Simulation summary

When gupeiite (triiron silicide) (-0.8% uniaxial strain along [001]) is calculated with HISS, the DOS within ~0.2 eV of E_F is 0.239 states/eV per atom, the spin polarization around the Fermi energy is -10.55 % and the maximum site-projected spin moment is 2.988 Bohr magnetons. Measurements on unstrained Fe3Si (Fm-3m) find an ordered moment of 1.2 μB (for Fe). We ran HSE06 on the vanadium nitride V4N3 (space group I4/mmm) and found that its DOS within ~0.2 eV of E_F is 0.269 states/eV per atom.